chalcopyrite CdGeP2 (space group I-42d) by r2SCAN (remark: without LO-TO splitting) → highest zone-center phonon frequency 382 cm-1
antifluorite Rb₂O by r2SCAN (remark: without LO-TO splitting) → highest zone-center phonon frequency 179 cm-1
Sc₃ZnN (space group Pm3̄m, cubic) by r2SCAN (remark: without LO-TO splitting) → highest zone-center phonon frequency 471 cm-1
SiO₂ (space group P6₃22, hexagonal) by PBEsol (remark: without LO-TO splitting) → highest zone-center phonon frequency 1242 cm-1; vs experiment: SiO2 (P42/mnm): highest zone-centre phonon = 966.2 cm⁻¹ (Raman)
MgCd2Hg2S5 (space group R3m) by r2SCAN (remark: without LO-TO splitting) → highest zone-center phonon frequency 362 cm-1
ZrNb₃C₂N₂ (space group Pmmm, orthorhombic) by PET-OMAD-S (machine-learned potential) (remark: without LO-TO splitting) → highest zone-center phonon frequency 620 cm-1
Ag₂GaAlS₄ (space group I4̄, tetragonal) by PET-OMAD-S (machine-learned potential) (remark: without LO-TO splitting) → highest zone-center phonon frequency 420 cm-1
CoRu₃Sn₈ (space group P422, tetragonal) by MACE-MPA-0 (machine-learned potential) (remark: without LO-TO splitting) → highest zone-center phonon frequency 177 cm-1
TaNiCu₄ (space group F4̄3m, cubic) by HISS (remark: without LO-TO splitting) → highest zone-center phonon frequency 407 cm-1
NiAs-type PtSn (space group P6₃/mmc, hexagonal), biaxially strained by +0.75% in the (0001) plane by HISS (remark: without LO-TO splitting) → highest zone-center phonon frequency 201 cm-1
δ1-MoN by PET-OMAD-S (machine-learned potential) (remark: without LO-TO splitting) → highest zone-center phonon frequency 483 cm-1
MgY₃N (space group Pm3̄m, cubic), biaxially strained by +3% in the (001) plane by PBEsol (remark: without LO-TO splitting) → highest zone-center phonon frequency 394 cm-1
ZrO₂ (space group Pca2₁, orthorhombic), biaxially strained by -0.5% in the (010) plane by PBEsol (remark: without LO-TO splitting) → highest zone-center phonon frequency 713 cm-1; vs experiment: unstrained ZrO2 (monoclinic, P21/c): highest zone-centre phonon = 757 cm⁻¹ (highest Raman-active mode, Raman spectroscopy)
Ag₂ZnSiS₂Se₂ (space group Fmm2, orthorhombic) by PET-OMat-S (machine-learned potential) (remark: without LO-TO splitting) → highest zone-center phonon frequency 446 cm-1
Ru₇Pt (space group Fmm2, orthorhombic) by MACE-MPA-0 (machine-learned potential) (remark: without LO-TO splitting) → highest zone-center phonon frequency 219 cm-1
Zn₅S₃SeTe (space group R3m, rhombohedral) by PBEsol (remark: without LO-TO splitting) → highest zone-center phonon frequency 332 cm-1
K₂CuIrH₆ (space group P3̄m1, trigonal) by HSE06 (remark: without LO-TO splitting) → highest zone-center phonon frequency 2008 cm-1
Ba₂Sc₂O₅ (space group P4/mmm, tetragonal), pressurized to 9 GPa by HSE06 (remark: without LO-TO splitting) → highest zone-center phonon frequency 802 cm-1
Cd₄Zn₂SeS₃Te₂ (space group C2, monoclinic), under biaxial strain of -4.5% in the (001) plane, other dimensions fixed by PBEsol (remark: without LO-TO splitting) → highest zone-center phonon frequency 329 cm-1
ScPtPdIn (space group F-43m), -3.6% biaxial strain in the (111) plane by PBEsol (remark: without LO-TO splitting) → highest zone-center phonon frequency 248 cm-1
MgIrZn (space group I4mm, tetragonal) by PET-OMAD-S (machine-learned potential) (remark: without LO-TO splitting) → highest zone-center phonon frequency 309 cm-1
Hg₂Zn₃SSe₄ (space group R3m, rhombohedral) by PET-OMAD-S (machine-learned potential) (remark: without LO-TO splitting) → highest zone-center phonon frequency 307 cm-1
WRu₃ (space group I4/mmm, tetragonal) by PBEsol (remark: without LO-TO splitting) → highest zone-center phonon frequency 206 cm-1
LiAlI₄ (space group I4̄, tetragonal) by PBEsol (remark: without LO-TO splitting) → highest zone-center phonon frequency 335 cm-1